Computed values

Compound, Space group, Case, experimental value, Method, Remark, Result
LiGaVO4, C2/c, -, -, PBE+U, -, mean atomic volume 10.6 Å³/atom
LaInSb, I41md, at 2 GPa, -, DFT (PBE), -, a 4.299 Å; c-axis lattice parameter 19.70 Å; ρ 6.852 g/cc; average nearest-neighbour interatomic distance 3.022 Å; distance from indium to the closest atom in its first coordination shell 2.883 Å; maximum distance from In to its first-shell neighbors 3.003 Å
GaAlSb2, P-4m2, -, -, PBE+D3(BJ), -, mean atomic volume 29.0 Å³/atom
CeOTe, P3m1, -1.6% biaxial strain parallel to (11-20), -, DFT (PBE), -, ε⊥ (normal to the (11-20) plane) 1.249 %
MgSnN2, I-42d, -, -, DFT (PBEsol), doubtful, ε∞ (isotropic average) 6.412; orientationally averaged refractive index in the long-wavelength limit 2.532
In3AlAs4, Cm, -, -, PBE0, -, calculated energy gap 1.62 eV
wurtzite InSb, P63mc, -, InSb (F-43m): volume = 33.85 Å³/atom (diffraction), DFT (r2SCAN), -, mean atomic volume 35.2 Å³/atom
SnSiO4, C2, uniaxial strain ∥ [010]: +0.5%, -, DFT (PBE), -, a 9.130 Å; lattice parameter b 5.297 Å; c-axis lattice parameter 9.173 Å; ρ 3.157 g/cc; average nearest-neighbour interatomic distance 1.768 Å; distance from tin to the closest atom in its first coordination shell 1.951 Å
ilmenite LiNbO3, -, -2.4% biaxial strain parallel to (0001), unstrained LiNbO3 (R3c): band gap = 3.95 eV (optical absorption), HSE06@PBE, -, calculated energy gap 5.85 eV
PbCdS2, Pmn21, -, -, PET-MAD-S 1.6 (machine-learned potential), -, mean atomic volume 24.6 Å³/atom
Sn4SiGe5, Imm2, uniaxial strain ∥ [010]: +1.5%, -, DFT (r2SCAN), -, mean atomic volume 27.5 Å³/atom
YVO4, I41/amd, uniaxial strain ∥ [110]: +1.5%, -, DFT (PBEsol), -, strain-induced change in total energy 0.506 meV per atom; axial stress under uniaxial loading (tensile positive) 0.911 GPa
OsAs2, Pnnm, on the lattice of FeAs2, "OsAs2 (Pnnm): optical gap = 0.9 eV (at 300 K, by optical reflection, on a polycrystal)", DFT (r2SCAN), -, calculated energy gap 0.90 eV
Pt3Pd5, Cmm2, +1% biaxial strain in the (001) plane, -, DFT (PBEsol), -, maximum distance from Pd to its first-shell neighbors 2.775 Å; ε⊥ (normal to the (001) plane) -1.041 %
Cr2AlB2 MAB phase, -, -, -, PET-OMat-S (machine-learned potential), -, formation energy from the elements -0.45 eV per atom
TaNbVN3, P-6, "biaxially strained by +3% in the (11-20) plane, cell otherwise fixed", -, DFT (PBEsol), -, strain-induced change in total energy 38.72 meV per atom; average in-plane stress (tensile positive) 18.60 GPa